Calculated properties

Compound  Space group  Method  Result  experiment
TaNiAs2  P-3m1, No. 164  r²SCAN  N(E_F) 0.49 per eV per atom  -
NaAcOCl2  P4/nmm, No. 129  r2SCAN with spin–orbit coupling  spin splitting ΔE_VB 0.00 meV; valence-band spin-splitting coefficient α 0.00 eV Å; conduction-band spin splitting 0.00 meV; spin-splitting coefficient α for conduction electrons 0.00 eV Å  -
C16H10N4  P-1  r2SCAN+rVV10  V/N 9.2 Å^3/atom  volume = 9.86 Å³/atom (298 K, diffraction)
BaZnGe  P-6m2, No. 187  r²SCAN  Fermi-level DOS projected onto Ba 5d orbitals (per eV per Ba atom) 0.37; Fermi-level DOS projected onto Zn 3d orbitals (per eV per Zn atom) 0.002; Fermi-level DOS projected onto Ge 4s orbitals (per eV per Ge atom) 0.007; Fermi-level DOS projected onto Ge 4p orbitals (per eV per Ge atom) 0.15  -
Ca2CoNpO6  P21/c  r2SCAN+U  absolute value of the spin moment μ_S at the Co site (SOC included) 2.58 μ_B; absolute value of the spin moment μ_S at the Np site (SOC included) 1.08 μ_B; total spin magnetization with SOC 3.95 μB per formula unit  -
NaSbTeSe  R3m, No. 160  r2SCAN+rVV10  electron effective mass 0.19 mₑ  -
monoclinic Ba2CuSi2O7  -  r²SCAN  electron effective mass 20.00 mₑ  -
Tl3Ho2BiTe6  C2/m, No. 12  r2SCAN+rVV10  electron effective mass 0.23 mₑ  -
VCrAlC  P-6m2  r²SCAN  ω_p 2.23 eV; root mean square (RMS) electron velocity on the Fermi surface 2.33 ×10⁵ m/s; ρ_0 × λ 25.3 ×10⁻¹⁶ Ω m²; ħω_p,min 0.93 eV; largest principal value of ω_p 2.65 eV; ρλ product along the best axis 18.3 ×10⁻¹⁶ Ω m²  -
ZnN2F2  P-3m1  r2SCAN with spin–orbit coupling  spin splitting ΔE_VB 0.00 meV; valence-band spin-splitting coefficient α 0.00 eV Å; conduction-band spin splitting 0.00 meV; spin-splitting coefficient α for conduction electrons 0.00 eV Å  -
FrZnF4  I4/mcm  r²SCAN  enthalpy of formation -2.33 eV per atom  -
TiIrGa2  Cmcm, No. 63  r²SCAN  ω_p 3.94 eV; root mean square (RMS) electron velocity on the Fermi surface 4.74 ×10⁵ m/s; ρ_0 × λ 16.2 ×10⁻¹⁶ Ω m²; ħω_p,min 2.88 eV; largest principal value of ω_p 4.81 eV; ρλ product along the best axis 10.8 ×10⁻¹⁶ Ω m²  -
AuBO3  P21/c, No. 14  r2SCAN+rVV10  effective hole mass for density of states calculations 9.5 mₑ; effective valence band density of states (300 K) 7.4e+20 cm^-3; energy separation ΔE to the next valence band 0.00 eV  -
Tl2TeS8  P-1, No. 2  HSE  theoretical minimum direct energy gap 1.98 eV; theoretical band-gap energy (incl. SOC) 1.89 eV; theoretical direct band gap with SOC 1.96 eV  -
Zr3Pd4Bi2Sb2  I-42m, No. 121  r²SCAN  mean net atomic charge of Zr from Bader analysis 1.67 e; mean net atomic charge of Pd from Bader analysis -0.99 e; mean net atomic charge of Bi from Bader analysis -0.18 e; mean net atomic charge of Sb from Bader analysis -0.34 e  -
MgCo6AsP3  P-6m2  r²SCAN  bulk modulus B 196 GPa  -